When orthorhombic AuPd (Pmma) (at the lattice parameters of AuAg) is calculated with PBEsol+DMFT, the long-time d-shell moment in the paramagnet (maximum over sites) is 0.037 Bohr magnetons, the maximum short-time (τ = 0) d-shell moment is 0.631 Bohr magnetons and the effective mass enhancement is 1.069.
We ran HSE06 hybrid DFT on InGaAsP (P-4m2) and found that its calculated direct gap Eg,dir is 1.161 eV.
When trigonal ZrHfS3Te (P3m1) is calculated with rVV10, the elastic modulus C33 is 38.62 GPa, the elastic modulus C44 is 6.02 GPa and the Hill-averaged Poisson ratio is 0.285.
When cubic rubidium hexafluoronickelate(IV) (Fm-3m) is calculated with r2SCAN meta-GGA, the softest optical mode frequency at q = 0 (negative if unstable) is 88.50 cm⁻¹, the isotropic average of the lattice thermal conductivity tensor at 300 K is 1.478 W m⁻¹ K⁻¹ and the lattice thermal conductivity (κxx + κyy + κzz)/3 at 300 K with one isotope per element is 1.482 W m⁻¹ K⁻¹.
We ran HISS on Ta3W2Rh (P4/mmm) and found that its calculated Eg is 0.00 eV.
When Ru5Pt3 (P-6m2) is calculated with GGA-PBEsol, the elastic modulus C33 is 518.0 GPa, the elastic modulus C44 is 50.44 GPa, the Hill-averaged Poisson ratio is 0.352, the polycrystalline longitudinal sound velocity is 5.312 km s⁻¹, the transverse elastic wave velocity in the polycrystal is 2.541 km s⁻¹ and the Debye characteristic temperature from elastic data is 352.9 K.
When In3GaAs2P2 (Pmm2) is calculated with GGA-PBEsol (remark: without LO-TO splitting), the maximum zone-center phonon frequency (no LO-TO splitting) is 329 cm⁻¹.
When orthorhombic GeSi3 (Pmn21) is calculated with HSE06 hybrid DFT, the calculated direct gap Eg,dir is 1.194 eV.
We ran optPBE-vdW on orthorhombic ZnY3N (Pmmm) (at the lattice parameters of MgY3N) and found that its calculated Eg is 0.00 eV.
When trigonal K2SeO3 (P-3m1) is calculated with evGW0@PBEsol, the calculated Eg is 7.20 eV.
We ran GFN1-xTB (tight binding) on trigonal InGa2AlAs4 (P3m1) and found that its V/N is 23.7 Å³ per atom.
When cubic MgScIrCu (F-43m) is calculated with r2SCAN meta-GGA, the mass density is 8.499 g/cm^3, the average nearest-neighbor distance ⟨dNN⟩ is 2.742 Å, the lattice parameter a is 6.333 Å and the ⟨dNN⟩ (Cu site, 8-fold coordination) is 2.742 Å.
When kesterite Cu2ZnSnSe4 (I-4) (at 4.5 GPa) is calculated with r2SCAN meta-GGA, the V/N is 21.7 Å³ per atom. In experiments on Cu2ZnSnSe4 (I-42m) at ambient pressure, the volume is 22.93 Å³/atom (diffraction).
When trigonal Sn4TiS4Se6 (P3m1) (P = 1 GPa) is calculated with r²SCAN+D3(BJ) (remark: without LO-TO splitting), the maximum zone-center phonon frequency (no LO-TO splitting) is 343 cm⁻¹.
When monoclinic Ag2ZnGeSe3S (Cm) is calculated with r2SCAN meta-GGA, the V/N is 23.9 Å³ per atom.
We ran HSE06 hybrid DFT on monoclinic Au2AgSn (Pm) (at the lattice parameters of Au2InSn) and found that its density of states N(E) averaged over approximately EF ± 0.2 eV is 0.312 states/eV per atom and its Fermi velocity averaged over the Fermi surface is 10.03 10⁵ m/s.